willemite-II Si₃N₄ in I-43d / HSE06@PBE / computed direct band gap 5.726 eV; vs experiment: Si3N4 (Fd-3m): band gap 4.85 eV (powder, soft X-ray emission and absorption)
LiBiHfTiO6 in F-43m, at 6 GPa / LDA / computed direct band gap 1.383 eV